First-principles data

GeIBr in Pnma
functional: r2SCAN+rVV10
volumetric mass density: 4.77 g/cm^3
energy relative to competing phases: 13 meV per atom
energy of cohesion: 2.75 eV atom⁻¹

IrCo2Ti in P4/mmm
functional: r2SCAN
remark: the magnetic order is undecided
largest site-resolved magnetic moment: 1.67 μB
Js: 0.64 T
absolute value of the spin polarization at EF: 78 %
energy advantage of parallel spin alignment over the best alternative arrangement: 3 meV per magnetic atom

VAlB4 in Pmmm
functional: r2SCAN
largest site-resolved magnetic moment: 0.90 μB
Js: 0.00 T
absolute value of the spin polarization at EF: 0.0 %
energy advantage of parallel spin alignment over the best alternative arrangement: -61.6 meV per magnetic atom

strontianite (SrCO3) in Pnma
functional: r2SCAN
cell volume per atom: 12.9 Å3/atom
experiment: volume = 12.84 Å³/atom (diffraction)

BeGeF4 in Pmn21
functional: PBEsol
formation energy: -2.63 eV atom⁻¹

NaHgI in P4/nmm
functional: r2SCAN+rVV10
formation energy: -0.88 eV atom⁻¹

PbS in C2/m
functional: r2SCAN
cell volume per atom: 28.5 Å3/atom
experiment: PbS (Fm-3m): volume = 25.98 Å³/atom (200 K, diffraction)

Y2GeI2 in R-3m
functional: r2SCAN+rVV10, averaged at 300 K
direction-averaged hole mass: 0.92 m₀

Na3VSe3S in R3c
functional: HSE06
calculated Eg^dir: 1.52 eV

Nb4N5 in I4/m
functional: r2SCAN
volumetric mass density: 7.24 g/cm^3
energy relative to competing phases: 26 meV per atom
energy of cohesion: 6.75 eV atom⁻¹
total DOS at the Fermi energy: 0.20 per eV per atom

ScAgSe2 in R-3m
functional: G₀W₀@r2SCAN (with r2SCAN's spin-orbit coupling added)
calculated Eg^dir (G0W0+SOC): 2.68 eV
calculated difference between the direct and fundamental band gaps (G0W0+SOC): 0.62 eV

Y4CsSe5 in P-6m2
functional: r2SCAN+rVV10
formation energy: -2.04 eV atom⁻¹

NbBa3As3Se in Pnma
functional: r2SCAN+rVV10
volumetric mass density: 5.29 g/cm^3
energy relative to competing phases: 93 meV per atom
energy of cohesion: 4.53 eV atom⁻¹

MoLi6N4 in P42/nmc
functional: r2SCAN
electronic dielectric permittivity εel (r2SCAN meta-GGA): 4.71

HfCa2S4 in Pbam
functional: r2SCAN+rVV10
formation energy: -2.18 eV atom⁻¹

AlCoNa2O4 in P2/m
functional: r2SCAN+rVV10
formation energy: -2.23 eV atom⁻¹

CdB21N21 in P-6
functional: r2SCAN+D4
formation energy: -1.33 eV atom⁻¹

LiGd2S3 in C2/c
functional: r2SCAN
cell volume per atom: 21.2 Å3/atom

CaHSeI in Pmn21
functional: r2SCAN+rVV10
cell volume per atom: 28.4 Å3/atom

AgSiP in R3m
functional: HSE06
total magnetic moment per atom: 0.00 Bohr magnetons per atom

NiAs-type ZrTe in P63/mmc
functional: PBE
lowest plasma frequency ωp along any direction: 2.64 eV
largest principal plasma frequency: 2.69 eV
rms group velocity of electrons at the Fermi energy: 4.10 10⁵ m/s
ρλ figure of merit: 33.0 10⁻¹⁶ Ω m²
best-axis resistivity scaling figure of merit ρ0 × λ: 32.7 10⁻¹⁶ Ω m²
product of bulk resistivity and mean free path along the least favourable axis: 33.2 10⁻¹⁶ Ω m²

GeSiO4 in I-4
functional: r2SCAN
volumetric mass density: 2.99 g/cm^3
energy relative to competing phases: 50 meV per atom
energy of cohesion: 5.69 eV atom⁻¹

PtBiS in P213
functional: linear response in PBEsol
λ: 0.58

BiMgPo in R-3m
functional: r2SCAN+rVV10
volumetric mass density: 6.90 g/cm^3
energy relative to competing phases: 60 meV per atom
energy of cohesion: 2.70 eV atom⁻¹
total DOS at the Fermi energy: 0.01 per eV per atom